Compound & Symmetry & System & Functional & Remark & Result & expt. \\
\hline
Ca$_3$O$_2$Se & P-3m1, no. 164 & - & r²SCAN & - & direction-averaged hole mass m$_h$ (harmonic mean) 0.566 m_0 & - \\
HfOHCl & Pmm2, no. 25 & - & BLYP & - & D(E) averaged from about 0.2 eV below to about 0.2 eV above E$_F$ 0.627 states/eV per atom; mean carrier speed at the Fermi energy 2.306 10⁵ m/s & - \\
LaYSc2O6 & P4/mmm & - & r²SCAN & - & CBM effective mass 0.63 m_0 & - \\
Zn2SnGeO6 & R3 & +3% biaxial strain in the (10-10) plane, other dimensions held & PBE & - & calculated minimum vertical band gap 0.706 eV & - \\
ordered InGa₀.₅Al₀.₅Se₃ & P6̄m2, No. 187 & - & AM05 & - & mean atomic volume 24.5 Å³ per atom & - \\
Bi$_6$PbTe$_{10}$ & R-3m, no. 166 & (0001) plane strained biaxially by -0.75% & PBE+D3(BJ) & - & a 4.369 angstrom; c 102.6 angstrom; ρ 8.040 g/cc; mean distance to the closest neighbouring atom 3.106 angstrom; shortest center-to-vertex distance in the Te coordination polyhedron 3.058 angstrom; longest Te bond length in the first coordination shell 3.238 angstrom & unstrained Bi6PbTe10 (trigonal, R-3m): a = 4.406, c = 102.54 Å \\
ReV$_2$NbZr$_2$ & C2/m, no. 12 & (010) plane strained biaxially by -3% & optB86b-vdW & - & D(E) averaged from about 0.2 eV below to about 0.2 eV above E$_F$ 1.086 states/eV per atom & - \\
NiPt$_3$Si$_4$ & Pm, no. 6 & (001) plane strained biaxially by -0.5% & MACE-MPA-0 (machine-learned potential) & - & mean atomic volume 14.4 Å³ per atom & - \\
PdNi & R-3m, no. 166 & - & LAK & - & D(E) averaged from about 0.2 eV below to about 0.2 eV above E$_F$ 1.022 states/eV per atom; mean carrier speed at the Fermi energy 3.492 10⁵ m/s; spin polarisation of the electronic states near the Fermi level -73.27 %; largest local spin magnetic moment μ$_{spin}$ 0.928 μ_B & - \\
MnNbGe & P-62m, no. 189 & - & PBEsol & - & a 6.443 angstrom; c 3.533 angstrom; ρ 8.648 g/cc; mean distance to the closest neighbouring atom 2.481 angstrom & a = 6.54, c = 3.631 Å (hexagonal) \\
TiCaO$_2$Se & P4/mmm, no. 123 & - & PBE & - & a 3.932 angstrom; c 5.225 angstrom; ρ 4.088 g/cc; mean distance to the closest neighbouring atom 2.258 angstrom & - \\
In2CTe & R-3m & at 1 GPa & PET-OMAD-S (machine-learned potential) & - & mean atomic volume 19.7 Å³ per atom & - \\
niobium(V) oxide & Cmmm, no. 65 & - & SevenNet-l3i5 (machine-learned potential) & - & ΔH$_f$ -2.51 eV/atom & Nb2O5 (phase not stated): formation enthalpy = -1940 kJ/mol \\
Ta2O5 & C2/m & - & optB88-vdW & doubtful & direction-averaged hole mass m$_h$ (harmonic mean) 1.363 m_0 & - \\
Sn$_3$Ge$_6$Si & R3m, no. 160 & (0001) plane strained biaxially by +1% & PBEsol & - & mean atomic volume 26.4 Å³ per atom & - \\
ZnCdS$_2$ & P-4m2, no. 115 & - & PBEsol & - & ρ 4.605 g/cc; mean distance to the closest neighbouring atom 2.381 angstrom; a 3.928 angstrom; c 5.653 angstrom; mean distance between the sulfur site and the 4 closest atoms 2.423 angstrom & - \\
ZrHfN$_2$O & Cm, no. 8 & (010) plane strained biaxially by +4.5% & MACE-MPA-0 (machine-learned potential) & - & mean atomic volume 13.0 Å³ per atom & - \\
BaCaTi2O6 & Fm-3m & - & LDA & - & mean atomic volume 11.7 Å³ per atom & - \\
GeSiO$_4$ & P321, no. 150 & (0001) plane strained biaxially by -2.4% & r²SCAN & - & a 4.982 angstrom; c 8.955 angstrom; ρ 2.842 g/cc; mean distance to the closest neighbouring atom 1.659 angstrom; shortest center-to-vertex distance in the Ge coordination polyhedron 1.717 angstrom; longest Ge bond length in the first coordination shell 1.740 angstrom & - \\
AlB$_5$N$_6$ & P3m1, no. 156 & - & RPBE+D3 & - & D(E) averaged from about 0.4 eV below to about 0.4 eV above E$_F$ 0.118 states/eV per atom & - \\
PbTiBr6 & - & sheet, +3.2% uniaxial strain along a shortest lattice vector & LDA & - & mean distance to the closest neighbouring atom 2.540 angstrom; thickness between the outermost atoms 3.012 angstrom; shortest center-to-vertex distance in the Ti coordination polyhedron 2.480 angstrom; longest Ti bond length in the first coordination shell 2.500 angstrom; in-plane transverse strain -2.297 % & - \\
TiZrS$_2$Se$_2$ & - & nanosheet, uniaxially strained by +0.5% along a shortest lattice vector & PBEsol & - & vacuum work function 5.45 eV & - \\
L10 FeNi & P4/mmm, no. 123 & (110) plane strained biaxially by +2% & PBEsol & - & mean atomic volume 10.9 Å³ per atom & unstrained FeNi (P4/mmm): volume = 11.49 Å³/atom (diffraction) \\
Pd$_4$SnTe$_5$Se$_5$ & P3m1, no. 156 & - & LAK & - & D(E) averaged from about 0.4 eV below to about 0.4 eV above E$_F$ 0.433 states/eV per atom & - \\